Computed values

Compound  Symmetry  Functional  Remark  Volume [Å³/atom]  experiment
Hf5ZrC2N4  Cmmm  PET-MAD-S 1.6 (machine-learned potential)  -  12.0  -
NaLaHf2O6  Imm2  MACE-MPA-0 (machine-learned potential)  -  13.4  -
Ni2PdAu  Pmm2  EAM (force field)  -  13.7  -
Cd7Ag  Fm-3m  r2SCAN meta-GGA  -  20.8  -
L10 CoPd  -  DFT (PBEsol)  -  12.7  -
IrAuIn4  R-3m  PET-MAD-S 1.6 (machine-learned potential)  -  22.5  -
MgP2TiS6  C2  PBE+D3(BJ)  not the ground state  19.5  -
Cu3NbSe3S  R3m  DFT (PBE)  -  22.8  -
In6P2As3Sb  Cm  DFT (PBEsol)  -  28.2  -
Th2AsP  P4/mmm  r²SCAN+D4  -  23.2  -
La9Pd2Pt4  P1  r2SCAN meta-GGA  -  28.0  -
SnGeS3  P2_1/c  rVV10  -  25.2  volume = 24.47 Å³/atom (diffraction)
MoWO6  P4mm  PW91  -  14.4  -
CaMg3F8  Pm-3m  PET-MAD-S 1.6 (machine-learned potential)  -  10.8  -
NbAs  I4_1md  DFT (PBE)  -  17.9  volume = 17.39 Å³/atom (diffraction)
TiMnSi2  Pmn2_1  PET-OMat-S (machine-learned potential)  -  13.2  -
TiAu2  I4/mmm  DFT (PBEsol)  -  16.4  volume = 16.74 Å³/atom (diffraction)
Zr2N2O  Pnma  PET-MAD-S 1.6 (machine-learned potential)  -  11.2  -
Pb6S5Se  C2/m  PET-OMat-S (machine-learned potential)  -  27.6  -
chalcopyrite CuGaS2  I-42d  PET-MAD-S 1.6 (machine-learned potential)  -  18.6  volume = 18.72 Å³/atom (diffraction)
rock salt CdO  -  SevenNet-l3i5 (machine-learned potential)  -  13.7  volume = 12.94 Å³/atom (diffraction)
Si4GeC3  P-43m  SCAN  -  12.7  -
calcite-type CoCO3  -  DFT (PBE)  not the ground state  9.5  volume = 9.37 Å³/atom (diffraction)
Na3P  Immm  DFT (PBEsol)  -  20.6  Na3P (P63/mmc): volume = 23.32 Å³/atom (165 K, diffraction)
Li2ZrSiO5  P4/nmm  DFT (PBEsol)  -  10.9  -
HfZrTiWSi8  P2  PET-MAD-S 1.6 (machine-learned potential)  -  14.9  -
Hf2CN  Pmmn  SevenNet-0 (machine-learned potential)  -  12.1  -
K4ZnAs2  R-3m  DFT (PBEsol)  -  35.6  volume = 36.67 Å³/atom (293 K, diffraction)
MgZn3O4  R3m  DFT (PBEsol)  -  11.8  -
In2GaAsP2  Cc  PET-OMat-S (machine-learned potential)  -  25.4  -
Pb7S6Se  C2/m  r²SCAN+rVV10  -  26.6  -
β-MoSi2  -  r2SCAN meta-GGA  -  13.3  MoSi2 (I4/mmm): volume = 13.42 Å³/atom (diffraction)